DFT results

| Formula | Space group | System | Functional | Result | experimental value |
|---|---|---|---|---|---|
| D019 SnFe$_3$ | P6$_3$/mmc | under uniaxial strain of +1% in the [1$\bar{1}$00] direction | OFR2 | near-Fermi-level density of states (DOS, window half-width ≈ 0.2 eV) 0.563 states/eV per atom; spin polarization around the Fermi energy -2.03 %; maximum local spin moment 2.388 μ_B; E(ε) − E(0) 0.446 meV per atom; σ (uniaxial, tension positive) 1.204 GPa | unstrained SnFe3 (P63/mmc): ordered moment = 2.27 μB (single crystal, for Fe, 2 K, SQUID saturation magnetisation per Fe) |
| intermetallic Sr$_2$CdSn$_3$ | Cm | - | HSE06 hybrid DFT | near-Fermi-level density of states (DOS, window half-width ≈ 0.2 eV) 0.223 states/eV per atom; arithmetic mean of the Voigt and Reuss shear moduli 14.96 GPa; Young's modulus (Voigt–Reuss–Hill average) 39.59 GPa; Voigt-Reuss-Hill Poisson ratio ν$_{VRH}$ 0.324; longitudinal sound speed in the polycrystalline material 3.130 km s⁻¹; polycrystalline shear wave velocity 1.598 km s⁻¹ | - |
| fluorite-type NiSi$_2$ | - | - | HISS | near-Fermi-level density of states (DOS, window half-width ≈ 0.2 eV) 0.222 states/eV per atom; avg. Fermi velocity v$_F$ 7.887 10⁵ m/s | - |
| cadmium tin antimonide (Cd$_4$SnSb) | P4/mmm | using the Mg$_4$SnSb cell parameters | vdW-DF2 | near-Fermi-level density of states (DOS, window half-width ≈ 0.2 eV) 0.439 states/eV per atom | - |
| intermetallic Ca$_2$AgSn | Fm$\bar{3}$m | - | TPSS | near-Fermi-level density of states (DOS, window half-width ≈ 0.2 eV) 0.430 states/eV per atom; avg. Fermi velocity v$_F$ 5.825 10⁵ m/s | - |
| NaCl-type GaTe | - | (001) plane strained biaxially by +0.75% | PBEsol+SOC | near-Fermi-level density of states (DOS, window half-width ≈ 0.2 eV) 0.397 states/eV per atom; avg. Fermi velocity v$_F$ 11.42 10⁵ m/s | - |
| intermetallic YZn$_2$ | P$\bar{6}$2m | - | r2SCAN meta-GGA | near-Fermi-level density of states (DOS, window half-width ≈ 0.2 eV) 0.753 states/eV per atom | - |
| intermetallic Sr$_2$ZnGa$_3$Al$_4$ | P$\bar{4}$m2 | - | vdW-DF3-opt1 | near-Fermi-level density of states (DOS, window half-width ≈ 0.2 eV) 0.200 states/eV per atom | - |
| Ca2IrInN | P4/mmm | - | HSE06 hybrid DFT | near-Fermi-level density of states (DOS, window half-width ≈ 0.2 eV) 0.460 states/eV per atom; arithmetic mean of the Voigt and Reuss shear moduli 33.93 GPa; Young's modulus (Voigt–Reuss–Hill average) 89.04 GPa; elastic stiffness c11 117.0 GPa; elastic stiffness c12 7.62 GPa; elastic stiffness c13 62.95 GPa | - |
| B2 RuV | - | (110) plane strained biaxially by +1% | HSE06 hybrid DFT | near-Fermi-level density of states (DOS, window half-width ≈ 0.2 eV) 1.172 states/eV per atom; avg. Fermi velocity v$_F$ 4.014 10⁵ m/s; E(ε) − E(0) 1.057 meV per atom; average in-plane stress (tensile positive) 2.327 GPa | - |
| SnSTe | P6$_3$mc | under uniaxial strain of +1% in the [1$\bar{1}$00] direction | r²SCAN+D3(BJ) | near-Fermi-level density of states (DOS, window half-width ≈ 0.2 eV) 0.181 states/eV per atom; E(ε) − E(0) 0.399 meV per atom; σ (uniaxial, tension positive) 0.554 GPa | - |
| intermetallic TiRh$_2$Al | P4/mmm | - | r2SCAN meta-GGA | near-Fermi-level density of states (DOS, window half-width ≈ 0.2 eV) 0.658 states/eV per atom; avg. Fermi velocity v$_F$ 3.351 10⁵ m/s; free-carrier plasma energy averaged over all directions 4.070 eV; intraband plasma energy for polarisation parallel to the basal plane 4.658 eV; Drude plasma frequency for light polarized along c 2.511 eV; directionally averaged resistivity–mean free path product 12.06 10⁻¹⁶ Ω m² | - |